Q: What does DFT (PBE) give for trigonal ordered Ge0.5SiSn0.5C in P3m1, #156?
A: The volume is 15.9 Å³ per atom.

Task: estimate the PBE+SOC result for wurtzite ZnTe.
Answer: calculated bandgap 1.06 eV
In the lab, ZnTe (P63mc) shows a band gap of 2.3 eV (nanostructure, micro-photoluminescence of single nanowires at room temperature).

Task: estimate the SevenNet-l3i5+D3(BJ) (machine-learned potential) result for monoclinic CuInBr4 in C2/m, #12 (external pressure of 0.5 GPa).
Answer: volume 26.1 Å³ per atom

Q: What does DFT (PBEsol) give for hexagonal Cs6AuCuO2 in P-6m2, #187?
A: The cell length a is 7.765 Å, the lattice constant c is 7.014 Å, the ρ_calc is 4.942 g/cm³ and the average nearest-neighbor distance is 2.998 Å.

Q: What does DFT (r2SCAN) give for LiCl in P63mc (+1.5% shear strain between [0001] and [11-20])?
A: The calculated lowest direct band-gap energy E_dir is 6.645 eV.
As measured, unstrained LiCl (rock salt, Fm-3m) has a band gap of 9.4 eV (mostly low-temperature values).

Task: estimate the LDA+U result for cubic ordered Mg0.75Zn0.25O in Pm-3m, #221 (uniaxial strain ∥ [111]: -1.2%).
Answer: volume 9.1 Å³ per atom

Task: estimate the PET-MAD-S 1.6+D3(BJ) (machine-learned potential) result for cubic AgSbO3 in Fd-3m, #227.
Answer: bulk modulus K 143 GPa

Task: estimate the DFT-LDA result for rhombohedral ordered Ge1.5Si1.5N4 in R3, #146 (under biaxial strain of -0.8% in the (0001) plane).
Answer: cell length a 9.266 Å, lattice constant c 5.760 Å, ρ_calc 4.817 g/cm³, average nearest-neighbor distance 1.752 Å, distance from silicon to the closest atom in its first coordination shell 1.722 Å and maximum distance from Si to its first-shell neighbors 1.769 Å